At the GGA-PBE level, Ge<sub>4</sub>Ni<sub>7</sub>PdSi<sub>4</sub> (Pm) (+0.75% (001) biaxial strain) shows a largest Si–ligand distance in the first coordination shell of 2.678 Å and a strain perpendicular to the (001) plane of -0.803 %.
At the SevenNet-l3i5 (machine-learned potential) level, ordered Zr<sub>0.5</sub>Ti<sub>0.5</sub>O<sub>2</sub> (P2<sub>1</sub>/m) (+0.75% (100) biaxial strain) shows a volume per atom of 11.5 Å^3/atom.
At the GGA-PBE level, HfNb<sub>2</sub>Si<sub>4</sub>Ta (Pmmm) (under 10 GPa pressure) shows a largest Si–ligand distance in the first coordination shell of 2.981 Å and a volume strain ε<sub>V</sub> of -5.645 %.
At the GLLB-SC level, wurtzite-derived N<sub>2</sub>SiZn (-1% axial strain in the [001] direction) shows a conduction-band effective mass of 0.34 m_0.
At the GGA-PBEsol level, Ag<sub>2</sub>GaLi (Fm-3m) (cell parameters taken from LiAg<sub>2</sub>Al) shows a density of states within about 0.2 eV of the Fermi energy of 0.266 states/eV per atom and an average v<sub>F</sub> of 12.33 10⁵ m/s.
According to PBE+D3(BJ), Mo<sub>3</sub>NbS<sub>8</sub> (Pmm2) has a density of states within about 0.4 eV of the Fermi energy of 0.240 states/eV per atom.
According to GGA-PBEsol, SnSi7C8 (Cm) (-1% biaxial strain in the (001) plane) has an a-axis lattice constant of 13.55 Å, a lattice parameter b of 3.106 Å, a cell length c of 10.42 Å, a mass density of 3.963 g/cm³, a mean distance to the closest neighbouring atom of 1.886 Å and a min. Sn–1NN distance of 2.074 Å.
Experimentally, unstrained Ba2YNbO6 (Fm-3m) has a volume of 14.99 Å³/atom (diffraction). At the GGA-PBEsol level, Ba2YNbO6 (Fm-3m) (+1% biaxial strain in the (111) plane) shows a volume per atom of 15.0 Å^3/atom.
At the PET-OMAD-S (machine-learned potential) level, TiNb2N3 (P-3m1) shows a softest optical mode frequency at q = 0 (negative if unstable) of 128.3 cm^-1.
At the GGA-PBEsol level, Rb4GaVF12 (P-3m1) (-1.5% uniaxial strain along [0001]) shows a volume per atom of 16.9 Å^3/atom.
According to DFT-LDA, MoO<sub>12</sub>Te<sub>3</sub> (Im-3m) has an E<sub>form</sub> of -1.37 eV per atom.
According to GGA-PBEsol, ordered Mg<sub>0.5</sub>Zn<sub>0.5</sub>O (P4/mmm) (-3% axial strain in the [100] direction) has a volume per atom of 9.4 Å^3/atom.
As measured, Mg2Ge (Fm-3m) has a shear modulus of 46.9 GPa (single crystal, isotropic average of measured single-crystal elastic constants), a C11 of 118 GPa (single crystal, 298 K, adiabatic), a C12 of 23 GPa (sound velocities) and a C44 of 47 GPa (single crystal, 298 K, adiabatic). According to GGA-PBEsol, antifluorite Mg2Ge (Fm-3m) has a G<sub>Hill</sub> of 43.92 GPa, a polycrystalline Young's modulus (Hill) of 103.1 GPa, an elastic stiffness c11 of 112.5 GPa, an elastic stiffness c12 of 22.79 GPa, an elastic stiffness c44 of 43.32 GPa and a Poisson's ratio (Hill) of 0.174.
According to MEAM (force field), CoFe<sub>2</sub>Ni (P4/mmm) (-1% (001) biaxial strain) has a volume per atom of 11.5 Å^3/atom.
According to GW (G0W0 from PBE), ordered W<sub>0.5</sub>Mo<sub>0.5</sub>Te<sub>2</sub> (P-6m2) has a computed band gap E<sub>g</sub> of 1.05 eV.
At the PET-OMAD-S (machine-learned potential) level, Na2LiInP2 (P-4m2) shows a G<sub>Hill</sub> of 24.57 GPa, a polycrystalline Young's modulus (Hill) of 60.92 GPa, an elastic stiffness c11 of 85.98 GPa, an elastic stiffness c12 of 11.01 GPa, an elastic stiffness c13 of 20.25 GPa and an elastic stiffness c33 of 75.79 GPa.
According to GGA-PBE, LaMnAl4 (Pmma) has a volume per atom of 18.9 Å^3/atom.
At the DFT-LDA level, CsCl-type AlRu shows a density of states within about 0.2 eV of the Fermi energy of 0.757 states/eV per atom and an average v<sub>F</sub> of 5.791 10⁵ m/s.
At the r²SCAN+D3(BJ) level, AgAl<sub>3</sub>Na<sub>2</sub>O<sub>6</sub> (C2/c) shows a conduction-band effective mass of 0.46 m_0.
According to GFN1-xTB (tight binding), spinel CdGa<sub>2</sub>O<sub>4</sub> (Fd-3m) (-0.5% (001) biaxial strain) has a volume per atom of 12.3 Å^3/atom.
At the GGA-PBEsol level, LaPb2TaO6 (R3) (R3 order with 59% unlike pairs) shows a conduction-band effective mass of 1.50 m_0.
As measured, unstrained GeN2Zn (Pna21) has a band gap of 3.2 eV. According to r²SCAN+D3(BJ)-ATM, GeN<sub>2</sub>Zn (P-6m2) (cell parameters taken from ZnSiN<sub>2</sub>) has a computed band gap E<sub>g</sub> of 0.00 eV.
According to GGA-PBEsol, a sheet of Li4OI2 (+0.75% biaxial strain in its plane) has an electron affinity χ of 1.59 eV.
At the GGA-PBEsol level, As<sub>2</sub>SiZn (I-42d) (cell parameters taken from CdSiAs<sub>2</sub>) shows a mean distance to the closest neighbouring atom of 2.468 Å and an average Zn-site bond length (4 nearest neighbors) of 2.544 Å.